Fe3Ni2 in C2/m, monoclinic, -1.5% uniaxial strain along [001] by GGA-PBE -> unit cell dimension a 11.74 Å, unit-cell edge length b 4.027 Å, cell parameter along the c axis 2.430 Å, calculated density 8.318 g/cm3, average nearest-neighbour interatomic distance 2.430 Å, d_min(Fe–first shell) 2.430 Å
P2SrZn2 in P-3m1, trigonal by GGA-PBEsol -> unit cell dimension a 4.048 Å, cell parameter along the c axis 7.021 Å, calculated density 4.672 g/cm3, average nearest-neighbour interatomic distance 2.551 Å, d_min(P–first shell) 2.432 Å, longest P–X distance (X = first-shell neighbor) 2.497 Å [experimental value: a = 4.1 Å (powder, Guinier X-ray diffraction)]
hexagonal B2Re by r²SCAN -> unit cell dimension a 2.907 Å, cell parameter along the c axis 7.471 Å, calculated density 12.62 g/cm3, average nearest-neighbour interatomic distance 1.959 Å, d_min(B–first shell) 1.825 Å, longest B–X distance (X = first-shell neighbor) 1.825 Å [experimental value: a = 2.899, c = 7.493 Å (synchrotron powder XRD), density = 12.68 g/cm³ (hexagonal, theoretical density from lattice)]
CoAl in Pmm2, -1.5% uniaxial strain along [001] by GGA-PBE -> unit cell dimension a 3.130 Å, unit-cell edge length b 4.006 Å, cell parameter along the c axis 7.788 Å, calculated density 5.844 g/cm3, average nearest-neighbour interatomic distance 2.429 Å, d_min(Al–first shell) 2.385 Å [experimental value: unstrained CoAl (Pm-3m): density = 6.04 g/cm³ (given as specific gravity)]
Au2Br2ClNa in P3m1, trigonal, at 0.5 GPa by GGA-PBE -> unit cell dimension a 4.199 Å, cell parameter along the c axis 9.469 Å, calculated density 7.032 g/cm3, average nearest-neighbour interatomic distance 2.812 Å, d_min(Au–first shell) 2.806 Å, longest Au–X distance (X = first-shell neighbor) 2.943 Å
h-MgO, +2.25% uniaxial strain along [0001] by GGA-PBE -> unit cell dimension a 3.498 Å, cell parameter along the c axis 4.326 Å, calculated density 2.921 g/cm3, average nearest-neighbour interatomic distance 2.019 Å, d_min(Mg–first shell) 2.019 Å, longest Mg–X distance (X = first-shell neighbor) 2.163 Å [experimental value: unstrained MgO (Fm-3m): density = 3.58 g/cm³ (Irtran 5)]
In4Se3S in P3m1, +1% biaxial strain in the (0001) plane by PBE+D3(BJ) -> unit cell dimension a 4.035 Å, cell parameter along the c axis 16.50 Å, calculated density 5.197 g/cm3, average nearest-neighbour interatomic distance 2.639 Å, d_min(Se–first shell) 2.659 Å, longest Se–X distance (X = first-shell neighbor) 2.662 Å
HfSe4Ta in P2/m, monoclinic, -1.2% biaxial strain in the (100) plane by PBE+D3(BJ) -> unit cell dimension a 6.122 Å, unit-cell edge length b 3.520 Å, cell parameter along the c axis 6.121 Å, calculated density 8.502 g/cm3, average nearest-neighbour interatomic distance 2.606 Å, d_min(Se–first shell) 2.597 Å
AlN in Fm-3m, cubic, -0.8% biaxial strain in the (111) plane by r²SCAN -> unit cell dimension a 4.014 Å, calculated density 4.210 g/cm3, average nearest-neighbour interatomic distance 2.007 Å, d_min(Al–first shell) 2.007 Å, longest Al–X distance (X = first-shell neighbor) 2.007 Å, strain component in the direction normal to (111) 0.116 % [experimental value: unstrained AlN (P63mc): density = 3.23 g/cm³ (typical polycrystalline ceramic); unstrained AlN (rocksalt, Fm-3m): a = 4.04 Å]
As2Cl2Na3Sb in Fmm2, orthorhombic by GGA-PBEsol -> unit cell dimension a 9.107 Å, unit-cell edge length b 11.98 Å, cell parameter along the c axis 6.920 Å, calculated density 3.620 g/cm3, average nearest-neighbour interatomic distance 2.761 Å, d_min(Na–first shell) 2.816 Å
GeS2Sn, freestanding sheet, -0.75% uniaxial strain in its plane, at right angles to a shortest lattice vector by rev-vdW-DF2 -> unit cell dimension a 3.875 Å, unit-cell edge length b 4.280 Å, average nearest-neighbour interatomic distance 2.500 Å, distance between the outermost atomic planes 8.281 Å, d_min(Sn–first shell) 2.617 Å, longest Sn–X distance (X = first-shell neighbor) 2.680 Å
NbRu2Si2Zr in Pm, monoclinic by r²SCAN -> unit cell dimension a 6.553 Å, unit-cell edge length b 3.754 Å, cell parameter along the c axis 11.19 Å, calculated density 8.011 g/cm3, average nearest-neighbour interatomic distance 2.539 Å, β (conventional cell) 90.40 deg